Computed values

TPSS gives MnTiO3 (R3c) (under 8 GPa) a magnetic moment per atom of 0.00 μB per atom. rVV10+U gives Mn2OSe (P-4m2) (-2% biaxial strain in the (001) plane) a magnetic moment per atom of 0.00 μB per atom. MS2 gives Co (Fm-3m) (ferromagnetic (111) sheets with alternating magnetization) a magnetic moment per atom of 0.00 μB per atom. Measurements on Co (fcc, Fm-3m) find a saturation moment per atom of 1.74 μB (saturation magnetization). r2SCAN predicts that Yb3YNi4Sb4 (P-43m) (at 12 GPa) has a magnetic moment per atom of 0.15 μB per atom. PBEsol predicts that MnCuCd2 (P4/mmm) has a magnetic moment per atom of 0.85 μB per atom. SCAN predicts that Fe2CoPd5 (P4/mmm) (+1.5% (100) biaxial strain) has a magnetic moment per atom of 1.29 μB per atom. PBE+U gives BaFeInF7 (C2/c) a magnetic moment per atom of 0.40 μB per atom. PBE gives Mn3Ga (Pm-3n) (remark: not the ground state; doubtful) a magnetic moment per atom of 0.27 μB per atom. When Mn3Ga (tetragonal D0_22, I4/mmm) is measured, the saturation moment per atom is 0.25 μB (approximate value). PBE predicts that LaSbFe2O6 (R32) has a magnetic moment per atom of 0.64 μB per atom. LDA (VWN) gives MnRhIn2 (Fm-3m) (under 3 GPa) a magnetic moment per atom of 0.88 μB per atom. WC predicts that MnAuAl4 (I422) ([001] axis strained uniaxially by +1.5%) has a magnetic moment per atom of 0.34 μB per atom. WC gives Co6Pd (C2/m) (-2% (100) biaxial strain) a magnetic moment per atom of 1.46 μB per atom. PBEsol predicts that VNbO4 (Cmmm) has a magnetic moment per atom of 0.31 μB per atom. PBE predicts that MgCuF4 (Cmmm) (in the unit cell of MgMnF4) has a magnetic moment per atom of 0.17 μB per atom. r2SCAN gives Li2MnVO5 (P4/nmm) a magnetic moment per atom of 0.44 μB per atom. PBE gives Cr5Te8 (P-3m1) a magnetic moment per atom of 1.10 μB per atom. When CrTe1.6 (alloy, C2/m) is measured, the saturation moment per atom is 0.9231 μB (saturation magnetization).